Simulation summary

1. Mg4S7SeZn4 (space group P3m1), ε_biax = -3% in the (10-10) plane: DFT-PBEsol computed smallest valence-to-conduction band gap at the same k-point 1.843 eV
2. C10H12N2 (space group P2_1/c), external pressure of 1 GPa: PBEsol+D3(BJ) computed smallest valence-to-conduction band gap at the same k-point 3.910 eV
3. Cu2O2Sr (space group I4_1/amd), ε_biax = -2% in the (100) plane: DFT-HSE06 computed smallest valence-to-conduction band gap at the same k-point 3.207 eV, hole conductivity effective mass (directional harmonic mean) 0.839 m0, ΔE vs. the undeformed cell 6.722 meV/atom, direction-averaged in-plane stress σ_ip (positive for tension) -3.693 GPa [experimental value: unstrained Cu2O2Sr (I41/amd): band gap 3.3 eV (298 K)]
4. HgMgSeTe (space group Pmm2): DFT-PBEsol computed smallest valence-to-conduction band gap at the same k-point 0.418 eV
5. wolframite-type magnesium molybdate: AM05 computed smallest valence-to-conduction band gap at the same k-point 2.592 eV [experimental value: MgMoO4 (C2/m): optical gap 4.97 eV (the energy at which the edge's Urbach tails converge, from 100 to 500 K, by optical absorption, on a single crystal)]
6. KS2ScSe2Si (space group P2_1): DFT-PBEsol computed smallest valence-to-conduction band gap at the same k-point 1.844 eV
7. HfS8W2 (space group P-3m1): HSE06+D3(BJ) computed smallest valence-to-conduction band gap at the same k-point 1.421 eV
8. Cs2Cu2Te4Zr (space group C222), ε_biax = -1.5% in the (001) plane: DFT-r2SCAN computed smallest valence-to-conduction band gap at the same k-point 1.854 eV
9. Ga7As6Sb (space group R3m), +1% biaxial strain in the (0001) plane: DFT-HSE06 computed smallest valence-to-conduction band gap at the same k-point 0.420 eV
10. tetragonal hafnium dioxide, [110] axis strained uniaxially by +0.8%: DFT-HSE06 computed smallest valence-to-conduction band gap at the same k-point 6.401 eV, ΔE vs. the undeformed cell 0.966 meV/atom, stress along the uniaxial loading direction (positive for tension) 3.889 GPa [experimental value: unstrained HfO2 (phase not stated): smallest direct gap 5.9 eV]
11. C4H9PO4Te (space group Pc): DD-r2SCANH computed smallest valence-to-conduction band gap at the same k-point 5.880 eV
12. Cd4SSe2Te (space group P-4m2), [001] axis strained uniaxially by -1%: PBE0-1/3 computed smallest valence-to-conduction band gap at the same k-point 2.622 eV
13. C17H10FN3O2 (space group P-1), external pressure of 1.5 GPa: DD-r2SCANH computed smallest valence-to-conduction band gap at the same k-point 4.002 eV
14. AgLaSe3Sr (space group C2/m), ε_biax = +0.75% in the (010) plane: DFT-r2SCAN computed smallest valence-to-conduction band gap at the same k-point 1.281 eV
15. Ag2BrF3Pd (space group Amm2), in the unit cell of K2PdF3Br: DFT-r2SCAN computed smallest valence-to-conduction band gap at the same k-point 1.060 eV
16. LaSeTeTl (space group P-6m2), in the unit cell of YTlSeTe: B3LYP computed smallest valence-to-conduction band gap at the same k-point 3.132 eV
17. Pb8S5SeTe2 (space group P2/m), +4.5% uniaxial strain along [001]: DFT-HSE06 computed smallest valence-to-conduction band gap at the same k-point 0.568 eV, ΔE vs. the undeformed cell 9.119 meV/atom, stress along the uniaxial loading direction (positive for tension) 2.450 GPa
18. Bi6S4Se2Te3 (space group Cm): r2SCAN+D3(BJ) computed smallest valence-to-conduction band gap at the same k-point 0.643 eV
19. Hf5S4Se6 (space group C2/m): r2SCAN0 computed smallest valence-to-conduction band gap at the same k-point 2.361 eV
20. As2ClInSe4 (space group C2/m): DFT (LDA) computed smallest valence-to-conduction band gap at the same k-point 1.027 eV
21. AlLa2O6Y (space group R-3): DFT-r2SCAN computed smallest valence-to-conduction band gap at the same k-point 4.845 eV
22. Y2CS (space group R-3m): r2SCAN-L (remark: doubtful: the gap is so narrow that the bands may be crossed or inverted) computed smallest valence-to-conduction band gap at the same k-point 0.275 eV
23. Ag2CdS2SeSnTe (space group Cm), [010] axis strained uniaxially by -1.2%: DFT-r2SCAN computed smallest valence-to-conduction band gap at the same k-point 0.183 eV
24. C12H16CdN2S8 (space group C2/m), +1.6% biaxial strain in the (010) plane: DSH computed smallest valence-to-conduction band gap at the same k-point 3.692 eV